Formula; Symmetry; System; observed; Theory; Remark; Average volume per atom [A^3/atom]
hexagonal BaSe; P63/mmc, #194; -; BaSe (Fm-3m): volume 35.94 Å³/atom (diffraction); GGA-PBEsol; -; 34.8
Zr3V2Se10; C2/m; -; -; r2SCAN+D3(BJ); -; 23.5
monoclinic Ba2CaTaO6; C2/m, #12; -; -; MACE-MPA-0 (machine-learned potential); -; 15.9
orthorhombic ordered InP0.875As0.125; Fmm2, #42; -; -; GFN1-xTB (tight binding); -; 26.8
X2-Y2SiO5; C2/c; -2% biaxial strain in the (001) plane; unstrained Y2SiO5 (C2/c): volume 13.83 Å³/atom (diffraction); SevenNet-l3i5 (machine-learned potential); -; 13.6
Mg3Hg2Se2Te3; Imm2; -; -; optPBE-vdW; -; 33.0
orthorhombic MoRu2Al6; Fmmm, #69; -; -; r²SCAN; -; 14.2
cubic Sr2TiOsO6; Fm-3m, #225; -; -; HSE; -; 11.9
tetragonal Cu2CdGeSe4; -; uniaxial strain ∥ [110]: +1.2%; -; GGA-PBEsol; -; 22.7
trigonal Zr3TaGa2C2; P-3m1, #164; -; -; r²SCAN; -; 16.2
cubic CaMgAl4; F-43m, #216; -; -; GGA-PBEsol; -; 19.8
tetragonal Hf2FeSi; I-4m2, #119; -; -; r²SCAN; doubtful: the cells may be in different spin or electronic states, so their differences needn't come from the stated change; 16.5